Ti₅Re₃ intermetallic in P4/mmm; PET-MAD-S 1.6 (machine-learned potential); bulk modulus: 151 GPa
AuAgCl₆ (gold silver chloride) in P312, under +1.12% shear between [0001] and [1-100]; MACE-MPA-0 (machine-learned potential); energy relative to the unstrained cell: 0.057 meV/atom; shear stress: 0.067 GPa
Sc₄Co intermetallic in I4/m; DFT-HSE06; theoretical band gap: 0.00 eV
hexagonal MnCoGe in P6₃/mmc; DFT (LDA); density of states within about 0.2 eV of the Fermi level: 0.914 states/eV per atom; spin polarisation near the Fermi level: -14.98 %; largest spin moment on one atom: 2.609 μB [measured: ordered moment 2.4 μB (hexagonal Ni2In-type, for Mn, NMR)]
Ta2NbSn3Se6 in P-62m; LAK (remark: doubtful: it includes the strain energy of another functional's geometry); energy of mixing from TaSnSe2 and NbSnSe2 in the P-6m2 structure: -1.911 meV/atom
CaAg₂Ge₂ (calcium silver germanide) in I4/mmm, uniaxially strained by -1% along [110]; OFR2; volume: 19.7 Å³/atom [measured: unstrained CaAg2Ge2 (I4/mmm): volume 20.49 Å³/atom (diffraction)]
FeNiPt8 in P2/m; DFT-HSE06; magnetic moment: 0.81 μB/atom
HfV₃O₈ (hafnium vanadium oxide) in Immm; DFT-HSE06 (remark: doubtful); theoretical band gap: 1.90 eV